Computed values

| Compound | Space group | Functional | Volume [Å³ per atom] | measured |
|---|---|---|---|---|
| Gd₁₂Mg₃Al₁₀Si₆O₄₈ | R-3, rhombohedral | r²SCAN | 11.3 | - |
| 1T-titanium(IV) telluride | P-3m1, trigonal | r2SCAN+D4 | 27.7 | volume 26.76 Å³/atom (diffraction) |
| L21 Cu₂HfAl | - | r²SCAN | 14.6 | - |
| KClF | I4/mmm, tetragonal | r²SCAN | 21.8 | - |
| Na₂Ta₇Nb₂C₉ | I4/mmm, tetragonal | r²SCAN | 13.0 | - |
| PbTiO4 | Pca21 | r2SCAN+rVV10 | 11.7 | - |
| ZnScInSnO₆ | R3, rhombohedral | r²SCAN | 11.8 | - |
| Ti7In2SnB6N2 | P3m1 | r²SCAN | 11.9 | - |
| Sc₁₄Sn₃N₁₃ | R-3m, rhombohedral | r2SCAN+rVV10 | 13.0 | - |
| LuAlS₃ | P-3m1, trigonal | r2SCAN+rVV10 | 22.8 | - |
| BaPbTi₂O₆ | I4mm, tetragonal | HSEsol | 12.4 | - |
| CaYHf8C3N7 | R3m | r²SCAN | 12.4 | - |